First-principles data

compound; space group; functional; result; experiment
Cs2FeTiO4; Cmc21; r2SCAN+U; "ρ_calc 4.42 g/cm³; energy relative to the most stable decomposition products -7 meV atom⁻¹"; -
Cs4MoO4(O2); C2, No. 5; r2SCAN meta-GGA; calculated minimum direct band gap 1.70 eV; -
NaLu2TaO4F4; I-4, No. 82; r2SCAN meta-GGA; E_f -3.70 eV per atom; -
rhombohedral neodymium oxyfluoride; -; DFT (PBE); atomic volume 15.3 Å³/atom; volume 14.74 Å³/atom (diffraction)
rubidium gadolinium oxide (RbGdO2); Fd-3m, No. 227; DFT (PBE); magnetic moment per atom 0.00 μB/atom; -
PbGd2O2; I4/mmm; r2SCAN meta-GGA; magnetic moment per atom 0.00 μB/atom; -
Li2HfN2; P-3m1; r2SCAN meta-GGA; atomic volume 9.9 Å³/atom; -
nickel iron bromide (NiFeBr4); P2_1, No. 4; r2SCAN+U+rVV10; "largest altermagnetic band splitting 0.18 eV; average altermagnetic (AM) splitting of opposite-spin bands 0.010 eV; stabilization energy of the best altermagnetic state over the best non-altermagnetic state 0.9 meV per magnetic atom"; -
Mo2NH; I4_1/amd, No. 141; r2SCAN meta-GGA; calculated energy gap 0.00 eV; -
copper iridium oxide (Cu2IrO3); C2/m, No. 12; r2SCAN meta-GGA; E_f -0.63 eV per atom; -
TaC; P63/mmc; r2SCAN meta-GGA; E_f -0.64 eV per atom; TaC (Fm-3m): formation enthalpy -142.7 kJ/mol (298.15 K)
strontium hafnium vanadium oxide (SrHfV2O8); C2/m, No. 12; G0W0@r2SCAN; "smallest direct energy gap from single-shot GW with r²SCAN orbitals and eigenvalues 5.43 eV; energy difference between the lowest direct and fundamental quasiparticle gaps (G₀W₀, r²SCAN starting point) 0.11 eV"; -